DFT results

[PBE] rutile ruthenium dioxide, (100) face, 11.2 Å thick film: vacuum work function = 5.62 eV; vs experiment: RuO2 (P42/mnm): work function 4.9 eV
[PBE+D3(BJ)] ClCuFH [R3m, no. 160], free-standing 2D crystal, N = 4 layers (remark: doubtful): vacuum work function = 9.57 eV
[PW91] niobium carbide [F-43m, no. 216], (110) face, 6.8 Å thick film: vacuum work function = 3.98 eV; vs experiment: NbC (Fm-3m): work function 3.8 eV
[PBE] PdPtSi [F-43m, no. 216], (110) face, 6.1 Å thick film: vacuum work function = 4.86 eV
[PBE] Ni, (10-10) film, about 9 Å thick, with Cu for the outermost Ni: vacuum work function = 4.88 eV
[PBEsol] Fe2Ni3 [C2/m, no. 12], (100) face, 10.8 Å thick film: vacuum work function = 4.24 eV
[PBEsol] ZrTiSi2 [P21/m], (010) surface, 5.5 Å film: vacuum work function = 3.94 eV
[PBEsol] SSeW, bismuth replacing selenium (BiSe) in a sheet, 8.33% Bi-doped (remark: doubtful): vacuum work function = 4.77 eV
[PBE] ordered Ta0.5Nb0.5N [Imm2, no. 44], (100) face, 8.9 Å thick film: vacuum work function = 4.26 eV
[r2SCAN] Nb2PdS6 [C2/m, no. 12], free-standing 2D crystal, 1L: vacuum work function = 5.67 eV
[r2SCAN+rVV10] TaWMo [I4mm], (100) surface, 4.8 Å film: vacuum work function = 3.88 eV
[revPBE] body-centered cubic niobium, (110) face, 9.4 Å thick film: vacuum work function = 4.38 eV; vs experiment: work function 4.63 eV ((110) face)
[r2SCAN] zirconium disilicide [Cmcm, no. 63], (001) face, 5.5 Å thick film: vacuum work function = 4.28 eV; vs experiment: ZrSi2 (Cmcm): work function 3.95 eV
[LDA] FeB-type hafnium monosilicide, (100) face, 13.6 Å thick film: vacuum work function = 2.66 eV
[rev-vdW-DF2] rhombohedral GeSe [R3m], sheet, 3 layers (remark: doubtful): vacuum work function = 3.78 eV; vs experiment: GeSe (Pnma): work function 5.27 eV (photoemission)
[PBE] α′-Ag3In, (111) face, 7.3 Å thick film: vacuum work function = 4.37 eV